{"compound": "SrSiO3", "space_group": "Pm-3m", "system": "pressure: 15 GPa", "method": "rigid-ion Morse (force field)", "mean atomic volume [A^3/atom]": 9.8, "observed": "SrSiO3 (C2/c) at ambient pressure: volume 14.87 Å³/atom (293 K, diffraction)"}
{"compound": "rhombohedral silver fulminate (AgNCO)", "system": "pressure: 12 GPa", "method": "PBE0", "mean atomic volume [A^3/atom]": 12.8, "observed": "AgNCO (R-3) at ambient pressure: volume 16.27 Å³/atom (diffraction)"}